Simulation summary

GaAl3As2PSb [Cm] by HSE06 -> volume 23.8 Å³/atom
MgCa2N2 [C2/m], under biaxial strain of -1% in the (001) plane by HSE06 -> volume 17.3 Å³/atom
GeSi2C2Sn [P3m1] by PET-OMat-S (machine-learned potential) -> volume 15.8 Å³/atom
Tl2NaKBr4 [P2/m] by MACE-MPA-0 (machine-learned potential) -> volume 35.8 Å³/atom
BiLuO3 [R-3], 2 GPa by PBEsol -> volume 14.4 Å³/atom
MgCdZnWO6 [R3] by SevenNet-l3i5 (machine-learned potential) -> volume 11.8 Å³/atom
NiPtAu2 [P2/m] by MACE-MPA-0 (machine-learned potential) -> volume 15.8 Å³/atom
PSCl [P3m1] by r²SCAN+D3(BJ) -> volume 20.3 Å³/atom
BaO4 [P2/m] by LDA -> volume 14.2 Å³/atom
SnIn2MgAs4 [I-42m], 2 GPa by PBEsol -> volume 26.9 Å³/atom
AuLuSSe [R-3m] by r²SCAN+D4 -> volume 22.2 Å³/atom
ZnAu2GeS4 [I-42m] by HSE06 -> volume 21.4 Å³/atom
SnLiRbCl6 [P312], under biaxial strain of +0.8% in the (0001) plane by r²SCAN -> volume 30.4 Å³/atom
Cr2AlB2 [Cmmm] by HSE06 -> volume 9.1 Å³/atom
trimanganese silicide [Fm-3m] by AM05 -> volume 10.7 Å³/atom; vs measured: volume 11.67 Å³/atom (diffraction)
Mo3S2Se2Te2 [P3m1] by r²SCAN+rVV10 -> volume 21.3 Å³/atom
AlGaNbTi [Pmmm], under biaxial strain of -1% in the (100) plane by r²SCAN -> volume 15.9 Å³/atom
Mg2Ge2P3Bi [C2] by PBEsol -> volume 24.3 Å³/atom
Mg3CdSe4 [Pmm2] by r²SCAN -> volume 26.9 Å³/atom
rock-salt SnP [Fm-3m] by r²SCAN -> volume 21.4 Å³/atom
Pt4GeSi [P4mm] by PBEsol -> volume 15.2 Å³/atom
AlGaNAs [Cc] by vdW-DF -> volume 17.2 Å³/atom
Pb4SeTe3 [P4/mmm], +3% biaxial strain in the (110) plane by PBEsol -> volume 34.1 Å³/atom
B4Al3NP6 [R3m] by HSE06 -> volume 13.8 Å³/atom
cubic diamond (carbon), +1.2% axial strain in the [111] direction by PBEsol -> volume 5.7 Å³/atom; vs measured: unstrained C (Fd-3m): volume 5.67 Å³/atom (283 K, diffraction)
Cu2Ru2LaC [P4/mmm] by r²SCAN+SOC -> volume 15.2 Å³/atom
Ir2TaZr [Pm] by r²SCAN+SOC -> volume 17.3 Å³/atom
D022 niobium trialuminide [I4/mmm] by PET-OMat-S (machine-learned potential) -> volume 16.0 Å³/atom
GaMn2B6 [R-3m] by r²SCAN -> volume 8.8 Å³/atom
ZrHfCa2P4 [P2/m] by rev-vdW-DF2 -> volume 20.9 Å³/atom
Zr2Pt2AlSb [I-42d] by PET-OMat-S (machine-learned potential) -> volume 21.0 Å³/atom
BaSrMg2Zn4Ge4 [C2/m] by PBEsol -> volume 20.8 Å³/atom